First-principles data

tetragonal Al3PAs2 (I-4m2), at 2 GPa by GGA-PBEsol → volume 21.5 Å³ per atom
monoclinic scandium bismuth sulfide Sc2BiS (C2/m) by HSE → volume 21.7 Å³ per atom
orthorhombic intermetallic TaVNi6 (Cmmm) by PET-OMat-S (machine-learned potential) → volume 11.8 Å³ per atom
half-Heusler TiPtGe, at 10 GPa by SevenNet-l3i5 (machine-learned potential) → volume 16.9 Å³ per atom
rhombohedral cesium silver rhodium fluoride CsAg2RhF6 (R-3), +0.8% uniaxial strain along [11-20] by GGA-PBEsol → volume 17.4 Å³ per atom
tetragonal CuAgHgSnS4 (I-4), +2.25% biaxial strain in the (001) plane by r²SCAN → volume 23.2 Å³ per atom
LiScAuAl (F-43m) by PET-MAD-S 1.6 (machine-learned potential) → volume 16.6 Å³ per atom
tetragonal strontium copper oxide SrCu2O2 (I41/amd), +1.6% uniaxial strain along [110] by DFT-LDA → volume 13.7 Å³ per atom
L12 NbRh3 by PET-OMat-S (machine-learned potential) → volume 14.8 Å³ per atom [experimental value: volume 14.34 Å³/atom (diffraction)]
trigonal InGaSSe (P3m1), +0.75% biaxial strain in the (0001) plane by DFT-LDA → volume 24.2 Å³ per atom
orthorhombic Ca3Te2Se (Immm) by SevenNet-l3i5 (machine-learned potential) → volume 30.6 Å³ per atom
tetragonal CuIn3P2Se2 (P-4m2) by r2SCAN+rVV10 → volume 24.9 Å³ per atom
monoclinic Ga2SSe2 (Cc) by r²SCAN → volume 24.4 Å³ per atom
tetragonal hafnium indium aluminum carbide Hf2InAlC (P4/mmm) by GGA-PBEsol → volume 16.6 Å³ per atom
SrBe2PAs (I4mm) by GGA-PBEsol → volume 17.2 Å³ per atom
scheelite-type CaMoO4 (I41/a), +1% biaxial strain in the (110) plane by vdW-DF-C09 → volume 12.8 Å³ per atom [experimental value: unstrained CaMoO4 (I41/a): volume 12.99 Å³/atom (298 K, diffraction)]
monoclinic intermetallic In4Sn (C2/m) by r²SCAN → volume 26.5 Å³ per atom
Zr4PdPt (P4/mmm) by PET-OMat-S (machine-learned potential) → volume 20.1 Å³ per atom
HfPd6In (P4/mmm) by PET-OMat-S (machine-learned potential) → volume 16.3 Å³ per atom
tetragonal AlBAs2 (P-4m2), -0.5% biaxial strain in the (001) plane by PET-OMAD-S+D3(BJ) (machine-learned potential) → volume 17.5 Å³ per atom
Hf5Mo (Cmmm) by HISS → volume 21.5 Å³ per atom
CdMg2S2Se (R3m) by GGA-PBEsol → volume 24.4 Å³ per atom
orthorhombic RhGeO4 (Cmmm), +2% uniaxial strain along [010] by DFT-LDA → volume 10.0 Å³ per atom
tetragonal sodium lithium gallium sulfide NaLiGa2S4 (I-4) by PET-OMAD-S (machine-learned potential) → volume 21.4 Å³ per atom